Calculated properties

Experimentally, BAs (zinc blende, F-43m) has a highest zone-centre phonon of 698 cm⁻¹ (single crystal, 294 K, Raman spectroscopy). BAs in P6$_{3}$/mmc was studied in LDA (remark: without LO-TO splitting), where its ω$_{max}$(Γ) equals 851 cm⁻¹.